compound	space group	method	mean atomic volume [Å³ per atom]	experiment
rhombohedral potassium silver mercury chloride K₃Ag₃HgCl₈	R3̄m	r2SCAN+rVV10	26.2	-
orthorhombic bismuth cadmium neptunium oxide Bi₂CdNpO₈	Cmmm	r2SCAN	14.8	-
tetragonal TaRh₂Zn intermetallic	I4/mmm	r2SCAN	14.6	-
tetragonal SrIn intermetallic	I4/mmm	r2SCAN	33.0	-
tetragonal titanium copper germanide TiCuGe	I4/mmm	r2SCAN	14.4	-
monoclinic ZnNi₃(P₂O₇)₂	P2₁/c	r2SCAN+U	10.4	-
monoclinic K₂CrTe₃O₁₂	C2/m	r2SCAN	14.0	-
monoclinic Ag₅Zn₂Ga₄ intermetallic	C2/m	r2SCAN	16.8	-
monoclinic Gd₂Ag₂TeSe₃	Cm	r2SCAN+rVV10	25.9	-
Ba3CuSb2O9	Cmc21	r2SCAN	14.1	-
triclinic lithium protactinium tin chloride Li₂PaSnCl₈	P1̄	r2SCAN+rVV10	27.1	-
TiCo3H	Pm-3m	r2SCAN	9.4	-
rhombohedral sodium indium neptunium sulfide Na₄InNp₃S₈	R3̄m	r2SCAN	23.4	-
monoclinic FeNi₃Zn intermetallic	C2/m	r2SCAN	11.2	-
rhombohedral CaAg₂Au₄Al intermetallic	R3̄m	r2SCAN	18.4	-
La3Pd2Zn2Ge4	Immm	r2SCAN	21.4	-
tetragonal calcium lanthanum sulfide CaLaS₂	P4/mmm	r2SCAN	24.5	-
Ba2Ag3Sn6	P-62m	r2SCAN	28.4	-
ZrTiSe	P4/nmm	r2SCAN	19.9	-
triclinic C₆H₉ClN₄O₅	P1̄	r2SCAN+rVV10	9.3	volume = 10.11 Å³/atom (223 K, diffraction)
TlCuCoCl4	I-4	r2SCAN+U+rVV10	26.5	-
tetragonal cesium lithium barium chloride CsLi₂BaCl₅	P4/mmm	r2SCAN+rVV10	26.3	-
orthorhombic neptunium osmium silicide NpOsSi	Pnma	r2SCAN	17.8	-
orthorhombic SrRhCu₃ intermetallic	Cmcm	r2SCAN	17.0	-
trigonal potassium neptunium vanadium bromide KNpVBr₆	P3̄1c	r2SCAN+U+rVV10	34.0	-
monoclinic Cu₅Au₂Zn₂ intermetallic	C2	r2SCAN	13.3	-
LaRuAl	Pnma	r2SCAN	20.7	-
orthorhombic MoCr intermetallic	Imma	r2SCAN	14.1	-
Li2Mn3Cl8	Cmce	r2SCAN+U	22.4	-
orthorhombic ScNi₄Ga intermetallic	Cmmm	r2SCAN	13.0	-
VWSe2S2	P-6m2	r2SCAN+rVV10	19.2	-
tetragonal Ti₄RuBi₂ intermetallic	I4/mcm	r2SCAN	20.6	-